Computed values

GGA-PBEsol run on rock-salt MgSe (Fm-3m), (001) surface, 10.9 Å film finished: ionization potential = 5.40 eV
PBE+D3(BJ) run on InGaSe2 (#156), two-dimensional structure, 3-layer stack (remark: doubtful) finished: ionization potential = 5.30 eV
GGA-PBE run on LaSO (#64), (110) surface plane, 13.4 Å thick layer finished: ionization potential = 3.40 eV
GGA-PBEsol run on TiO2 (Pnma), (001) surface, 9.0 Å film finished: ionization potential = 6.65 eV [experiment: TiO2 (P42/mnm): ionisation energy 7.36 eV (single crystal, (001) face, photoelectron spectroscopy)]
PBE0@PBE run on gamma-GaSe (#160), two-dimensional structure, 4-layer stack (remark: doubtful) finished: ionization potential = 5.96 eV [experiment: GaSe (phase not stated): ionisation energy 5.4 eV]
PBE+D3(BJ) run on hexagonal CdTe, (11-20) surface plane, 4.7 Å thick layer finished: ionization potential = 5.57 eV [experiment: CdTe (F-43m): ionisation energy 5.78 eV]
GGA-PBE run on TeSe (#5), (100) surface plane, 22.3 Å thick layer finished: ionization potential = 4.93 eV
DFT-LDA run on SnO (#31), two-dimensional structure, 2-layer stack finished: ionization potential = 5.44 eV [experiment: SnO (P4/nmm): ionisation energy 4.65 eV (film, p-type, measured in air, photoelectron spectroscopy in air)]